Simulation summary

formula & symmetry & system & method & remark & result & expt. \\
\hline
SrHfO2F2 & R3m & - & SevenNet-l3i5 (machine-learned potential) & without LO-TO splitting & maximum zone-center phonon frequency (no LO-TO splitting) 671 cm^-1 & - \\
hexagonal MoP & - & - & PBEsol & - & density of states within about 0.2 eV of the Fermi energy 0.386 states/eV per atom; Fermi velocity averaged over the Fermi surface 6.274 10⁵ m/s & - \\
Ge1 Hf1 S8 Zr2 & No. 21 & - & PET-MAD-S 1.6 (machine-learned potential) & - & ΔE$_{f}$ -1.26 eV atom⁻¹ & - \\
Hf1 O2 Sr1 & No. 160 & - & MACE-MPA-0 (machine-learned potential) & - & Voigt–Reuss–Hill shear modulus 22.94 GPa; Young's modulus (Voigt–Reuss–Hill average) 62.15 GPa; elastic modulus C$_{11}$ 116.4 GPa; elastic modulus C$_{12}$ 87.14 GPa; elastic modulus C$_{13}$ 23.85 GPa; elastic modulus C$_{33}$ 141.9 GPa & - \\
Al2 B1 In3 N6 & No. 157 & -0.5% uniaxial strain along [0001] & PBE & - & strain averaged over the two transverse directions 0.133 % & - \\
Al1 C2 Cr4 Ge1 & No. 187 & - & PBEsol & - & V/N 10.8 Å³ per atom & - \\
As3 Rb1 Zn4 & No. 123 & - & PBE & - & lattice parameter a 4.216 Å; lattice parameter c 10.49 Å; volumetric mass density 5.093 g/cm³; average nearest-neighbor distance 2.691 Å; minimum first-shell distance around Zn 2.523 Å; longest Zn bond length in the first coordination shell 2.671 Å & a = 4.171, c = 10.355 Å (200 K, diffraction) \\
Cu3 Pb1 & No. 187 & - & PBEsol+D3 & doubtful & Fermi velocity averaged over the Fermi surface 8.076 10⁵ m/s & - \\
HfZrO4 & Pmmn & -1.5% biaxial strain in the (001) plane & r²SCAN & doubtful & harmonic mean of the directional hole effective masses 1.227 m_e & - \\
Al1 Ga1 In1 N3 & No. 156 & - & PET-OMat-S (machine-learned potential) & - & V/N 10.4 Å³ per atom & - \\
Cd1 In2 S4 & No. 227 & - & PBEsol & - & average electron effective mass 0.11 m_e & electron mass 0.18 m_e \\
SnSi7C4Ge4 & P3m1 & - & GFN1-xTB (tight binding) & - & V/N 17.0 Å³ per atom & - \\
Bi1 Sb3 Se2 Te4 & No. 6 & - & PBE+D3(BJ) & - & mean bond length between the Bi site and its 6 nearest neighbours 3.048 Å & - \\
cubic SrTiO$_{3}$ & - & at 12 GPa & PET-MAD-S 1.6 (machine-learned potential) & without LO-TO splitting & maximum zone-center phonon frequency (no LO-TO splitting) 592 cm^-1 & SrTiO3 (cubic perovskite, Pm-3m) at ambient pressure: highest zone-centre phonon 546 cm⁻¹ (earlier experimental reports) \\
O4 Sn3 Zn1 & No. 25 & - & PBE+D3(BJ) & - & lattice parameter a 3.817 Å; lattice parameter b 7.773 Å; lattice parameter c 4.685 Å; volumetric mass density 5.800 g/cm³; average nearest-neighbor distance 2.124 Å; minimum first-shell distance around O 1.998 Å & - \\
Al1 In1 N2 & No. 156 & on the lattice of AlGaN2 & PBEsol & - & average nearest-neighbor distance 1.851 Å; mean bond length between the In site and its 4 nearest neighbours 2.008 Å & - \\